Calculated properties

Formula	Space group	Case	Functional	Result	measured
TlIn5S7	P2_1/m, no. 11	-	r2SCAN+rVV10	ΔE_f -0.75 eV/atom	-
ScB3O6	C2	-	r2SCAN meta-GGA	incompressibility 80 GPa	-
AgHg2BSe4	I-4, no. 82	-	HSE06 hybrid DFT	volume 24.1 Å^3/atom	-
TaNb12Al3	Pmmm, no. 47	-	the Boltzmann equation for a metal (r2SCAN, scaled by Ziman's formula, with PBEsol's spin-orbit correction)	phonon-limited resistivity at 77 K from the Ziman formula (r2SCAN, including any spin-orbit correction) 28.53 uOhm cm	-
CaW2O6	Pnma, no. 62	without spin polarization	r2SCANh	calculated density 7.45 g/cm³	-
cubic indium(III) arsenide	F-43m, no. 216	-	r2SCAN meta-GGA	calculated density 5.53 g/cm³; E_hull (compound itself excluded from the hull) -309 meV/atom; crystal binding energy relative to isolated atoms 3.02 eV/atom	density 5.7 g/cm³, cohesive energy 3.13 eV per atom (298 K, from formation enthalpies)
Mg3HgS4	P-43m, no. 215	-	HSE06 hybrid DFT	calculated smallest direct gap 2.99 eV; calculated density 3.56 g/cm³; E_hull (compound itself excluded from the hull) 17 meV/atom	-
RbAlSiO4	Pna2_1, no. 33	-	r2SCAN+rVV10	ΔE_f -3.06 eV/atom	-
Ba6IrPd2	Pnnm	-	r2SCAN meta-GGA	ΔE_f -0.37 eV/atom	-
MgS	F-43m	-	Boltzmann equation in r2SCAN	Wigner coherence term as a fraction of the total lattice thermal conductivity at 300 K (r2SCAN, Boltzmann transport) 0.45 %; r2SCAN Boltzmann-transport lattice thermal conductivity anisotropy (highest/lowest direction) at 300 K 1.00; smallest principal value of the lattice thermal conductivity tensor at 300 K calculated with the r²SCAN functional 43.4 W/m·K; mean phonon Γ/ω at 300 K (r2SCAN BTE) 0.63 %; orientation-averaged phonon thermal conductivity at 300 K from r²SCAN Boltzmann transport calculations 43.36 W/m·K	-
CuGePS	Pca2_1, no. 29	temperature: 300	Boltzmann equation in r2SCAN+rVV10	orientation-averaged phonon thermal conductivity at 300 K from r²SCAN Boltzmann transport calculations 13.90 W/m·K; lattice contribution to the thermal conductivity along the least conducting axis at 300 K, calculated by solving the BTE with the r²SCAN functional 13.01 W/m·K; r2SCAN Boltzmann-transport lattice thermal conductivity anisotropy (highest/lowest direction) at 300 K 1.15; mean phonon Γ/ω at 300 K (r2SCAN BTE) 1.30 %; Wigner coherence term as a fraction of the total lattice thermal conductivity at 300 K (r2SCAN, Boltzmann transport) 1.00 %	-
MoCoB2	Pnma, no. 62	(001) facet, without spin polarization	DFT (PBEsol)	surface energy γ 2.90 J m⁻²	-
SrAl2Ge2	P-3m1, no. 164	-	r2SCAN meta-GGA	volume 23.1 Å^3/atom	-
LaTh	P4/mmm, no. 123	-	r2SCAN+rVV10	modulus of rigidity 28 GPa; Young's modulus E 67 GPa	-
α-BiBO	C2, no. 5	-	phonons at Γ and the response to a field (r2SCAN)	relative permittivity ε_r (static, AMSET input) 8.5; effective polar-optical-phonon (POP) energy 58 meV	-
ScZr4N5	I4/m	-	phonons alone in PBEsol, at 300 K	300 K mean free path of conduction electrons 7.2 nm	-
MgAl2Se2S2	R-3m, no. 166	-	HSE06 hybrid DFT	calculated VBM–CBM gap 3.29 eV	-
Be2PN3	Cmc21	(010) surface	r2SCAN meta-GGA	surface energy γ 1.95 J m⁻²	-
zircon-type ScAsO4	I41/amd	-	HSE06 hybrid DFT	calculated smallest direct gap 6.00 eV	-
Cu2GaAlSe4	I-4	-	AMSET without the carriers' screening of phonons (r2SCAN's bands fitted to HSE06's, with spin-orbit coupling)	relative contribution of polar optical phonons to electron scattering in the pure crystal at 600 K 94 %; best-to-worst-axis S²σ ratio at 600 K from AMSET, at the electron concentration that maximizes the best-axis S²σ 1.0; AMSET-calculated best-axis power factor (PF) at 600 K, maximized over electron concentration 7.3 μW/(cm K²); σ (AMSET, n_e = 10¹⁹ cm⁻³, T = 600 K) 266 S/cm; electron mobility at n = 10¹⁹ cm⁻³ and 600 K (AMSET) 166 cm²/Vs	-
Rb2Te3	Pnma, no. 62	temperature: 600, bands: hse06, doping: 19	Boltzmann transport with scattering in proportion to the density of states (r2SCAN's bands fitted to HSE06's, with spin-orbit coupling)	n-type Seebeck coefficient S (10¹⁹ cm⁻³, 600 K, DOS-proportional scattering) -377 μV K⁻¹; p-type Seebeck coefficient S (10¹⁹ cm⁻³, 600 K, DOS-proportional scattering) 461 μV K⁻¹	-
CrB-type niobium monoboride	Cmcm, no. 63	-	linear response in r2SCAN	EPC constant λ calculated with r2SCAN 0.25	-
scheelite zirconium germanate	-	-	r2SCAN meta-GGA	calculated Kane energy at the minimum direct band gap 0.01 eV	-
thenardite-type silver(I) sulfate	-	-	r2SCAN+rVV10	volume 13.4 Å^3/atom	volume 13.40 Å³/atom (diffraction)